First-principles data

LAK run on MnS (P4/nmm, no. 129), P = 2 GPa finished: density of states within about 0.2 eV of the Fermi energy = 0.549 states/eV per atom, mean Fermi velocity ⟨vF⟩ = 3.125 10⁵ m/s, spin polarization near EF = -20.23 %, largest atomic spin magnetic moment = 1.704 μB; vs expt.: MnS (α, Fm-3m) at ambient pressure: ordered moment = 5 μB (for Mn, 4.2 K)
DFT-PBEsol run on CsO3Br (R3m, no. 160) finished: frequency of the lowest Γ-point optical mode (negative values denote imaginary frequencies) = 70.34 cm^-1
PET-OMAD-S (machine-learned potential) run on AgAlB4C4 (P2/m, no. 10) finished: average volume per atom = 9 A^3/atom
DFT-PBE run on Hf3Zr3Al6C10 (P3m1), +1.5% biaxial strain in the (11-20) plane finished: density of states within about 0.4 eV of the Fermi energy = 0.093 states/eV per atom, strain energy = 7.076 meV atom⁻¹, half-trace of the in-plane stress tensor (compression negative) = 6.174 GPa
PET-MAD-S 1.6 (machine-learned potential) run on CdZn2S2Se (Imm2) finished: average volume per atom = 22 A^3/atom
SCAN run on InN finished: average volume per atom = 15 A^3/atom; vs expt.: volume = 15.39 Å³/atom (diffraction)
PET-OMat-S (machine-learned potential) run on LuLaIr6B4 (P6/mmm, no. 191), -1.5% [0001] uniaxial strain finished: average volume per atom = 14 A^3/atom
MEAM (force field) run on fcc Li finished: G_VRH = 5.62 GPa, Hill-averaged Young's modulus = 14.75 GPa, single-crystal elastic constant C11 = 16.25 GPa, single-crystal elastic constant C12 = 11.41 GPa, single-crystal elastic constant C44 = 9.78 GPa, Voigt-Reuss-Hill Poisson ratio ν_VRH = 0.311; vs expt.: Li (bcc, Im-3m): Young's modulus = 11.5 GPa, Poisson's ratio = 0.36 (polycrystal, derived from measured elastic moduli); Li (β (bcc, A2), Im-3m): shear modulus = 4.2 GPa
PW91 run on Fe2SeTe (P-3m1, no. 164) finished: average volume per atom = 18 A^3/atom
DFT-PBEsol run on TiSi (Cmmm), -2% uniaxial strain along [001] finished: average volume per atom = 14 A^3/atom
DFT-r2SCAN run on YAl2Si2 (P-3m1), +2.4% uniaxial strain along [1-100] finished: theoretical band gap = 0.0 eV; vs expt.: unstrained YAl2Si2 (CaAl2Si2 type, P-3m1): band gap = 0 eV (a metal, no gap)
PBE+D3(BJ) run on AgO4I (I-42m, no. 121), biaxial ε∥ = +0.8%, (001) plane finished: lattice parameter a = 5.261 Å, calculated density = 5.022 g/cm^3, (001) out-of-plane strain = -1.003 %; vs expt.: unstrained AgO4I (I41/a): density = 5.57 g/cm³
DFT-PBEsol run on PtCu (P-6m2) finished: average volume per atom = 14 A^3/atom
DFT-PBEsol run on rock-salt ScN (Fm-3m) finished: density of states within about 0.2 eV of the Fermi energy = 0.029 states/eV per atom, G_VRH = 169.4 GPa, Hill-averaged Young's modulus = 402.4 GPa, single-crystal elastic constant C11 = 433.6 GPa, single-crystal elastic constant C12 = 105.2 GPa, single-crystal elastic constant C44 = 173.0 GPa
DFT-PBEsol run on Ti5VO10 (Amm2, no. 38), biaxial ε∥ = +3%, (001) plane finished: density of states within about 0.4 eV of the Fermi energy = 0.634 states/eV per atom, spin polarization near EF = 35.56 %, largest atomic spin magnetic moment = 1.575 μB, strain energy = 12.38 meV atom⁻¹, half-trace of the in-plane stress tensor (compression negative) = 6.242 GPa
DFT-PBEsol run on BaCaSn2O6 (Amm2, no. 38) finished: frequency of the lowest Γ-point optical mode (negative values denote imaginary frequencies) = -89.51 cm^-1, average ε∞ = 4.553, direction-averaged n(0) = 2.134
DFT-PBE run on Sc4AlN5 (R-3m, no. 166), -3.6% (0001) biaxial strain, out-of-plane dimension fixed finished: average distance from each atom to its closest neighbor = 2.152 Å, shortest Al–neighbor distance in the first coordination shell = 2.075 Å, longest Al bond length in the first coordination shell = 2.075 Å
TPSS run on Pb2HfTiO6 (Pmm2, no. 25) (remark: doubtful: it includes the strain energy of another functional's geometry) finished: enthalpy of formation = -2.5 eV/atom
rev-vdW-DF2 run on 3R-TaS2 finished: electronic density of states at the Fermi level N(EF) = 0.781 states/eV per atom, mean Fermi velocity ⟨vF⟩ = 2.762 10⁵ m/s
rSCAN run on Zr3N2O3 (Cmc21, no. 36) finished: theoretical min. direct gap = 3.270 eV
DFT-PBEsol run on TaC (F-43m) finished: calculated density = 11.63 g/cm^3, average distance from each atom to its closest neighbor = 2.076 Å, lattice parameter a = 4.794 Å, mean distance between the tantalum site and the 4 closest atoms = 2.076 Å; vs expt.: TaC (fcc, Fm-3m): density = 14.5 g/cm³
DFT-r2SCAN run on W2S3Se, freestanding sheet (remark: doubtful) finished: ionization potential = 5.5 eV
DFT-r2SCAN run on BaCaTi2O6 (P4/mmm) finished: theoretical min. direct gap = 2.470 eV
DFT-HSE06 run on SnGe2Se3 (P-3m1, no. 164) (remark: doubtful: the step to a band edge, which was taken from another method's bands, may not hold here) finished: theoretical band gap = 0.0 eV